Computed values

According to HISS, GeLa2Ni2P (P-6m2, No. 187) has a calculated VBM–CBM gap of 0.00 eV.
At the HSE06 level, ordered Cd0.75Zn0.25Pt (I4/mmm, No. 139) shows a calculated VBM–CBM gap of 0.00 eV.
At the HSE06 level, Mg2Hg3Zn3S8 (P3m1) shows a calculated VBM–CBM gap of 1.44 eV.
At the HSE06 level, ordered BaSn0.5Ge0.5 (Amm2, No. 38) (+2.25% biaxial strain in the (001) plane) shows a calculated VBM–CBM gap of 0.00 eV.
At the PBEsol level, IrRe3 (Pm-3m, No. 221) shows a calculated VBM–CBM gap of 0.00 eV.
At the LDA level, Si5Sn (I-4m2, No. 119) (+3% uniaxial strain along [001], other dimensions held) shows a calculated VBM–CBM gap of 0.22 eV.
At the HSE06 level, AgBaGa3 (I4mm, No. 107) (+0.8% biaxial strain in the (001) plane) shows a calculated VBM–CBM gap of 0.00 eV.
At the TPSS level, BaCd2S3 (Immm) shows a calculated VBM–CBM gap of 1.04 eV.
At the HSE06 level, Ga2AlP3 (C222) shows a calculated VBM–CBM gap of 2.31 eV.
According to PBEsol, ordered In0.25Ga0.5Al0.25P (P-42m, No. 111) has a calculated VBM–CBM gap of 1.37 eV.
At the evGW0@r2SCAN level, AsAu2InS4 (P1, No. 1) shows a calculated VBM–CBM gap of 1.89 eV.
According to PBEsol, MoP2Si2Ta (P4mm, No. 99) has a calculated VBM–CBM gap of 0.00 eV.
According to HISS, Ga5N2P3 (R3m, No. 160) has a calculated VBM–CBM gap of 0.22 eV.
According to DSH, Ca2GeI6 (R-3m) (on the lattice of Sr2GeI6) (remark: doubtful: the k-mesh, or the interpolation on it, may be too coarse) has a calculated VBM–CBM gap of 3.84 eV.
According to HSE12, AsBeLi (P63mc, No. 186) has a calculated VBM–CBM gap of 2.18 eV.
According to GW (G₀W₀@PBE), zinc-blende magnesium sulphide has a calculated VBM–CBM gap of 5.14 eV.
At the r2SCAN level, CoNiZr2 (P21/m, No. 11) shows a calculated VBM–CBM gap of 0.00 eV.
Measurements on ScVO4 (I41/amd) find an optical gap of 3.49 eV (77 K, lowest band of the luminescence excitation spectrum). At the PBEsol level, scandium vanadate (ScVO4) (P2/c, No. 13) shows a calculated VBM–CBM gap of 1.85 eV.
According to r2SCANh, barium orthogermanate (Ba2GeO4) (Fddd, No. 70) (on the lattice of Ba2SiO4) has a calculated VBM–CBM gap of 5.37 eV.
At the HSE06 level, Ba2O5Sc2 (P4/mmm, No. 123) shows a calculated VBM–CBM gap of 2.99 eV.
In the lab, unstrained Li2PtO3 (C2/m) shows a band gap of 2.3 eV (UV-visible reflectance). According to B3LYP, lithium platinate (Li2PtO3) (C2/m, No. 12) (+0.75% uniaxial strain along [100]) has a calculated VBM–CBM gap of 4.04 eV.
At the HSE06 level, CaPt3Zr2 (P4/mmm, No. 123) shows a calculated VBM–CBM gap of 0.00 eV.
At the r2SCAN+rVV10 level, Co2Ta3W (Fmm2, No. 42) (+1.5% biaxial strain in the (001) plane, other dimensions held) shows a calculated VBM–CBM gap of 0.00 eV.
According to SCAN, ordered Mg0.5Zn0.5S0.75Te0.25 (P3m1, No. 156) (at 4 GPa) (remark: doubtful: the cell isn't fully relaxed) has a calculated VBM–CBM gap of 0.66 eV.
At the HSE06 level, C5Si3 (Pm, No. 6) shows a calculated VBM–CBM gap of 2.71 eV.
According to HSEsol+SOC, CMoNTi (P4mm, No. 99) has a calculated VBM–CBM gap of 0.00 eV.
When AlNi2Zr (Heusler, Fm-3m) is measured, the band gap is 0 eV (a metal, no gap). According to HSE06, AlNi2Zr (P63/mmc, No. 194) has a calculated VBM–CBM gap of 0.00 eV.
According to HSE06, K3Au3H4F2 (Cm) has a calculated VBM–CBM gap of 3.59 eV.
Experimentally, AuZn (CsCl type, Pm-3m) has a band gap of 0 eV (a metal, no gap). At the mBEEF level, AuZn (P-6m2, No. 187) shows a calculated VBM–CBM gap of 0.00 eV.
At the HSE06 level, Y2NiIn (P4/mmm) shows a calculated VBM–CBM gap of 0.00 eV.
According to WC, MoNi (P4/nmm) has a calculated VBM–CBM gap of 0.00 eV.
According to HSE06, Au2LaPt (I4/mmm, No. 139) has a calculated VBM–CBM gap of 0.00 eV.